Calculated properties

rhombohedral Ge2ZrSnO6 (R3m, rhombohedral) ((10-10) in-plane biaxial strain of +2%) was studied in GW (G0W0@PBE), where its calculated VBM–CBM gap equals 3.88 eV.

orthorhombic SnPN3 (Amm2, orthorhombic) was studied in GW (G0W0@PBE), where its calculated VBM–CBM gap equals 2.47 eV.

Sn3GeO4 (C2/m) (at 3 GPa) was studied in GLLB-SC, where its calculated VBM–CBM gap equals 2.54 eV.

Sc4SeTe5 (Cm) (at 4 GPa) was studied in vdW-DF2, where its calculated VBM–CBM gap equals 0.57 eV.

CrFePtNi (Pmm2) (-0.75% biaxial strain in the (100) plane) was studied in r2SCAN meta-GGA, where its calculated VBM–CBM gap equals 0.00 eV.

orthorhombic HfZr2TiO8 (Amm2, orthorhombic) was studied in optB86b-vdW+U, where its calculated VBM–CBM gap equals 3.22 eV.

hexagonal Ba2Sn2Se3Te3 (P-6m2, hexagonal) (under 2 GPa pressure) was studied in DFT (PBEsol), where its calculated VBM–CBM gap equals 0.00 eV.

rhombohedral Ti3V2N5 (R-3m, rhombohedral) (uniaxially strained by +3% along [0001]) was studied in DFT-LDA, where its calculated VBM–CBM gap equals 0.00 eV.

In3AlN4 (Pm) (-3% biaxial strain in the (001) plane) was studied in DFT (PBEsol), where its calculated VBM–CBM gap equals 0.37 eV.

Within HSE06@PBE, thortveitite-type indium disilicate ((001) in-plane biaxial strain of -1%) is found to have a calculated VBM–CBM gap of 4.77 eV.

Within HSE06@PBE, Mg2CdZn3Te6 (P3m1) is found to have a calculated VBM–CBM gap of 1.89 eV.

Within PBE0@PBE, monoclinic bismuth tantalate (BiTaO4) (C2/c, monoclinic) is found to have a calculated VBM–CBM gap of 5.07 eV. Experiment gives BiTaO4 (phase not stated) a band gap of 2.7 eV.

A 2D sheet of Hf3ZrSe8 (biaxial strain ε∥ = +1.5%) was studied in WC, where its calculated VBM–CBM gap equals 0.67 eV.

Within WC, orthorhombic ZrPdSi2 (Pmc21, orthorhombic) is found to have a calculated VBM–CBM gap of 0.00 eV.

rhombohedral AlBN2 (R3m, rhombohedral) was studied in GW (G0W0@PBE), where its calculated VBM–CBM gap equals 4.60 eV.

monoclinic ZrHfSi2 (P21/m, monoclinic) was studied in r2SCAN meta-GGA, where its calculated VBM–CBM gap equals 0.00 eV.

Within r2SCAN meta-GGA, monoclinic Ge8S3Se5 (C2/m, monoclinic) is found to have a calculated VBM–CBM gap of 0.00 eV.

cubic V6AuSi (Pm-3, cubic) was studied in r2SCAN meta-GGA, where its calculated VBM–CBM gap equals 0.00 eV.

orthorhombic Ga4Al2P5As (Pmm2, orthorhombic) was studied in r2SCAN meta-GGA, where its calculated VBM–CBM gap equals 1.76 eV.

trigonal Ga3AlAs4 (P3m1, trigonal) (uniaxially strained by -1.5% along [0001]) was studied in HSEsol, where its calculated VBM–CBM gap equals 1.34 eV. Experimentally, Ga0.75Al0.25As (alloy, F-43m) has a band gap of 1.81 eV (film, 300 K, direct, reflectivity).

Within HSEsol, tetragonal zirconium titanate (ZrTiO4) (I-4m2, tetragonal) (uniaxially strained by +2.4% along [110]) is found to have a calculated VBM–CBM gap of 3.65 eV. As measured, unstrained ZrTiO4 (alloy, Pbcn) has a band gap of 3.65 eV (diffuse reflectance at room temperature).

Within HSE06 hybrid DFT, trigonal In2Al3BN6 (P3m1, trigonal) is found to have a calculated VBM–CBM gap of 1.10 eV.

monoclinic W3MoTe8 (Pm, monoclinic) (under 0.5 GPa pressure) was studied in PBE+D3(BJ), where its calculated VBM–CBM gap equals 0.00 eV.

Within HSE06@PBE, h-boron nitride (P63/mmc, hexagonal) ((0001) in-plane biaxial strain of -1.5%) is found to have a calculated VBM–CBM gap of 4.94 eV. In the lab, unstrained BN (h-BN, P63/mmc) shows a band gap of 6.1 eV.

monoclinic Al4PAsSb2 (Cm, monoclinic) was studied in HSE06@PBE, where its calculated VBM–CBM gap equals 1.06 eV.

hexagonal NbMo2N3 (P-6m2, hexagonal) ((10-10) in-plane biaxial strain of -0.5%) was studied in DFT (PBEsol), where its calculated VBM–CBM gap equals 0.00 eV.

cubic beryllium selenide (BeSe) (F-43m, cubic) (in the BeS lattice) was studied in r2SCAN+D4, where its calculated VBM–CBM gap equals 2.66 eV. As measured, unstrained BeSe (adamantine, F-43m) has a band gap of 4.3 eV (300 K).

orthorhombic Cu2InGaO4 (Pnnm, orthorhombic) ((100) in-plane biaxial strain of -1%) was studied in DFT (PBE), where its calculated VBM–CBM gap equals 0.50 eV.

Within PBE0@PBE, cubic hafnium(IV) nitride (Hf3N4) (I-43d, cubic) is found to have a calculated VBM–CBM gap of 3.67 eV. In experiments on Hf3N4 (cubic Th3P4 type, I-43d), the band gap is 1.8 eV (nearly direct; spectroscopy combined with theory, soft X-ray spectroscopy).

LaTiNO2 (Pmma) was studied in r2SCAN meta-GGA, where its calculated VBM–CBM gap equals 1.14 eV.

Within DFT (PBEsol), tetragonal GeSiO4 (I41md, tetragonal) is found to have a calculated VBM–CBM gap of 3.01 eV.

monoclinic InAl3AsBi3 (Cm, monoclinic) ((001) in-plane biaxial strain of +2.4%) was studied in r2SCAN meta-GGA, where its calculated VBM–CBM gap equals 0.00 eV.